First-principles data

* orthorhombic Sr<sub>3</sub>In<sub>2</sub>SnGe (Imm2): BEEF-vdW average DOS within approximately ±0.2 eV of the Fermi level 0.302 states/eV per atom
* orthorhombic V<sub>2</sub>Pd (Cmcm): r2SCAN+rVV10 (remark: doubtful: it includes the strain energy of another functional's geometry) energy relative to the Fmmm ordering 32.31 meV per atom
* tetragonal UAg<sub>2</sub>Si<sub>2</sub> (I4/mmm): PBEsol+SOC average DOS within approximately ±0.2 eV of the Fermi level 1.420 states/eV per atom, largest on-site spin moment 1.894 μ_B, maximum absolute local orbital moment 2.387 μ_B
* In2Ga2P3Sb (Cm), -3% biaxial strain in the (010) plane: MACE-MPA-0 (machine-learned potential) elastic strain energy 15.71 meV per atom, mean biaxial stress (tension positive) -3.273 GPa
* monoclinic naphthalene (P2<sub>1</sub>/c): rVV10 volume per atom 9.2 Å³ per atom; vs lab value: volume = 9.50 Å³/atom (80 K, diffraction)
* triclinic C<sub>10</sub>H<sub>6</sub>Br<sub>2</sub>AgCl<sub>4</sub>N<sub>2</sub> (P-1), at 1 GPa: HSE06+D3(BJ) (remark: doubtful: the cell isn't fully relaxed) average DOS within approximately ±0.4 eV of the Fermi level 0.112 states/eV per atom
* tetragonal Zr<sub>3</sub>GeO<sub>8</sub> (I-42m), at 4.5 GPa: HSE06 unit-cell parameter a 4.975 Å, cell parameter along the c axis 10.37 Å, D<sub>calc</sub> 6.138 g cm⁻³, average nearest-neighbor distance ⟨d<sub>NN</sub>⟩ 1.931 Å, shortest O–neighbor distance in the first coordination shell 1.766 Å, longest O bond length in the first coordination shell 2.150 Å; vs lab value: Zr3GeO8 (I-42m) at ambient pressure: a = 5.005, c = 10.55 Å (neutron diffraction)
* monoclinic Zn<sub>2</sub>Cd<sub>3</sub>SeTe<sub>4</sub> (Cm): AM05 hole conductivity effective mass (directional harmonic mean) 0.176 m_e
* orthorhombic Ir<sub>5</sub>Ni (Cmmm): HSE06 (remark: doubtful: it includes the strain energy of another functional's geometry) formation enthalpy 0.10 eV atom⁻¹
* HfTiMoPd (P4mm): GAM average DOS within approximately ±0.2 eV of the Fermi level 0.730 states/eV per atom, mean Fermi speed 3.657 10⁵ m/s, Hill shear modulus 72.51 GPa, Hill-averaged Young's modulus 187.6 GPa, single-crystal elastic constant C11 246.0 GPa, single-crystal elastic constant C12 114.5 GPa
* Mg5Zn (Amm2): r²SCAN D<sub>calc</sub> 2.487 g cm⁻³, average nearest-neighbor distance ⟨d<sub>NN</sub>⟩ 3.006 Å, unit-cell parameter a 4.985 Å, length of lattice vector b 3.139 Å, cell parameter along the c axis 15.95 Å, average Zn-site bond length (12 nearest neighbors) 3.044 Å
* LiAg2Cl3 (Fmmm): revTPSS computed band-gap energy 1.44 eV
* hexagonal CrV<sub>2</sub>WN<sub>4</sub> (P-6m2), P-6m2 ordered phase, 18% dissimilar pairs: SevenNet-0 (machine-learned potential) volume per atom 9.3 Å³ per atom
* trigonal Zn<sub>4</sub>Sn<sub>2</sub>SeTe<sub>5</sub> (P3m1): HSE06 (remark: doubtful: it includes the strain energy of another functional's geometry) formation enthalpy -0.29 eV atom⁻¹
* tetragonal CaAgAs<sub>2</sub> (P4/nmm): HSE06 (remark: doubtful: it relaxed to a cell whose proportions differ from the given one's by over 8%) volume per atom 21.9 Å³ per atom
* tetragonal LaBi<sub>2</sub>O<sub>4</sub>I (P4/mmm): HSE06 (remark: doubtful: it includes the strain energy of another functional's geometry) formation enthalpy -1.97 eV atom⁻¹